Calculated properties

At the GGA-PBEsol level, a neutral V_Pt center (site 1 of 4) in Au1 Cu2 Pt9 (P4/mmm, #123) (48-atom supercell) shows an electronic DOS in a window of about ±0.4 eV centered on the Fermi energy of 0.914 states/eV per atom. According to r²SCAN, a neutral S-on-Ag antisite in AgFeS2 (I-42d) (40-atom cell) has a calculated widest DOS gap near the Fermi level EF of 0.211 eV and a calculated highest occupied to lowest unoccupied eigenvalue gap of 0.210 eV. Measurements on AgFeS2 (I-42d) find a band gap of 0.88 eV (nanostructure, optical measurements on nanowire ensembles). According to r²SCAN, Cd1 Hg2 Mg5 Se8 (Cm, #8) has a calculated band gap of 1.09 eV. According to r2SCAN+rVV10, Co1 Fe4 (Fmmm, #69) has a ΔHf of -0.07 eV atom⁻¹. At the PET-OMAD-S (machine-learned potential) level, the (110) surface of La3Au2Si4 (C2/m) (7.9 Å film) shows a specific surface energy of 1.01 J/m². According to r2SCAN+SOC, the (001) facet of Ge2 Nb1 Sc2 Ta1 (P-4m2, #115) (film 14.7 angstroms in thickness) (remark: doubtful: it includes the strain energy of another functional's geometry) has a specific surface energy of 1.09 J/m². At the rev-vdW-DF2 level, a neutral N_P center (site 2 of 2) in In3 N2 P1 (R3, #146) (24-atom supercell) shows a calculated highest occupied to lowest unoccupied eigenvalue gap of 0.000 eV. At the r²SCAN level, Te substituting for Sb in Ag2GeSbS4 (Pmn21) (1 in 4) (remark: doubtful: the k-mesh, or the interpolation on it, may be too coarse) shows a cell length a of 9.848 Å, a b lattice parameter of 6.140 Å, a c of 5.950 Å, an average distance from the impurity site to the 4 nearest atoms of 2.599 Å and a relative change in volume per atom of -0.372 %.